{"formula": "cubic Ti-Mo-Ir compound Ti₂MoIr", "sg": "Fm-3m, cubic", "xc": "PET-OMAD-S (machine-learned potential)", "atomic volume [A^3/atom]": 14.7}
{"formula": "TiVSi4", "sg": "Amm2", "case": "+2.4% biaxial strain in the (001) plane", "xc": "PET-MAD-S 1.6 (machine-learned potential)", "atomic volume [A^3/atom]": 13.9}
{"formula": "perovskite MgGeO₃", "case": "+1% biaxial strain in the (001) plane, other dimensions held", "xc": "DFT (PBEsol)", "remark": "without LO-TO splitting", "highest-frequency Γ mode without LO–TO splitting [cm-1]": 720, "experiment": "unstrained MgGeO3 (R-3): highest zone-centre phonon 719 cm⁻¹ (powder, 293 K, Raman spectroscopy)"}
{"formula": "tetragonal lead hafnium titanium oxide Pb₂HfTiO₆", "sg": "P4mm, tetragonal", "xc": "SevenNet-0 (machine-learned potential)", "remark": "without LO-TO splitting", "highest-frequency Γ mode without LO–TO splitting [cm-1]": 737}
{"formula": "trigonal tin silicide Sn₇Si", "sg": "P3m1, trigonal", "xc": "PW91", "remark": "doubtful: it includes the strain energy of another functional's geometry", "heat of formation [eV atom⁻¹]": 0.09}
{"formula": "wurtzite AlN", "case": "-0.8% biaxial strain in the (10-10) plane", "xc": "PBE+D3(BJ)", "atomic volume [A^3/atom]": 10.3, "experiment": "unstrained AlN (P63mc): volume 10.43 Å³/atom (diffraction)"}
{"formula": "Li3Ni3AgO8", "sg": "R-3m", "case": "+2% biaxial strain in the (0001) plane", "xc": "DFT (PBEsol)", "spin polarisation in the vicinity of the Fermi level [%]": 45.87, "largest local magnetic moment (spin contribution) [μ_B]": 0.576, "strain energy [meV/atom]": 6.262, "mean in-plane stress (negative in compression) [GPa]": 5.463}
{"formula": "tetragonal Na₃ScF₂I₄", "sg": "I4/mmm, tetragonal", "xc": "DFT (PBE)", "directionally averaged hole effective mass (harmonic mean) [m0]": 2.013}
{"formula": "tetragonal silver lithium bismuth antimonide Ag₂Li₄BiSb", "sg": "P4/nmm, tetragonal", "xc": "DFT-LDA", "theoretical band gap [eV]": 0.00}
{"formula": "tetragonal magnesium tin oxide MgSn₅O₆", "sg": "P4mm, tetragonal", "xc": "PBE+D3(BJ)", "directionally averaged hole effective mass (harmonic mean) [m0]": 1.300}
{"formula": "orthorhombic Pd-In-Zn compound PdIn₂Zn", "sg": "Pmm2, orthorhombic", "xc": "revPBE", "atomic volume [A^3/atom]": 20.1}
{"formula": "SnSi3C4", "sg": "Cm", "xc": "GFN1-xTB (tight binding)", "density of states N(E) averaged over approximately EF ± 0.2 eV [states/eV per atom]": 0.250}
{"formula": "monoclinic palladium phosphide PdP₂", "sg": "C2/c, monoclinic", "xc": "DFT (PBEsol)", "atomic volume [A^3/atom]": 16.4}
{"formula": "tetragonal niobium nitride Nb₄N₅", "sg": "I4/m, tetragonal", "case": "-3% biaxial strain in the (100) plane", "xc": "DFT (PBE)", "theoretical band gap [eV]": 0.00}
{"formula": "MoCo9", "sg": "P-6m2", "case": "+1.6% biaxial strain in the (0001) plane, other dimensions held", "xc": "DFT (PBEsol)", "net spin moment [μ_B/atom]": 1.36}
{"formula": "trigonal W₄S₃Se₅", "sg": "P3m1, trigonal", "case": "-1.5% biaxial strain in the (0001) plane", "xc": "PBE+D3(BJ)", "atomic volume [A^3/atom]": 18.4}